At the vdW-DF2 level, Co2Na7O6 (space group C2/c) shows a spin magnetic moment of Co of 2.36 μ_B and a spin magnetic moment of O of 0.26 μ_B.
At the optB86b-vdW level, Co3O4 (space group Fd-3m) shows a spin magnetic moment of Co of 2.10 μ_B. In the lab, it shows an ordered moment of 3.26 μB (for Co²⁺ on the tetrahedral site, at 4.2 K, by neutron diffraction).
At the LAK level, olivine Co2SiO4 shows a spin magnetic moment of Co of 2.62 μ_B. Experiment gives Co2SiO4 (Pnma) an ordered moment of 3.35 μB (single crystal, for Co, Co2 site (4c), neutron diffraction).
According to optB88-vdW, spinel CoCr2O4 (space group Fd-3m) has a spin magnetic moment of Co of 2.23 μ_B and a spin magnetic moment of Cr of 2.32 μ_B.
At the optB88-vdW level, C15 Co2Ta shows a spin magnetic moment of Co of 0.31 μ_B.
According to rVV10, cubic CoKF3 has a spin magnetic moment of Co of 2.48 μ_B. In the lab, it shows an ordered moment of 3.33 μB (powder, for Co, neutron diffraction).
According to HSE, columbite Nb2CoO6 has a spin magnetic moment of Co of 2.63 μ_B.
According to BEEF-vdW, LuCo3B2 (space group P6/mmm) has a spin magnetic moment of Co of 0.00 μ_B.
At the AM05 level, CoS2 (space group Pa-3) shows a spin magnetic moment of Co of 0.41 μ_B. As measured, it has an ordered moment of 0.9 μB (pyrite, for Co, 2 K).
At the PBE0 level, Heusler FeCo2Si shows a spin magnetic moment of Co of 1.59 μ_B and a spin magnetic moment of Fe of 3.31 μ_B. In experiments on it, the ordered moment is 1.2 μB (L2_1 full Heusler, for Co, 300 K, XMCD at L2) and the ordered moment is 2.6 μB (L2_1 full Heusler, for Fe, 300 K, XMCD at L2).
At the PBE+D3 level, GaTiCo2 (space group Fm-3m) shows a spin magnetic moment of Co of 0.60 μ_B.
At the revPBE+D3 level, cubic CoSe2 (space group Pa-3) shows a spin magnetic moment of Co of 0.70 μ_B.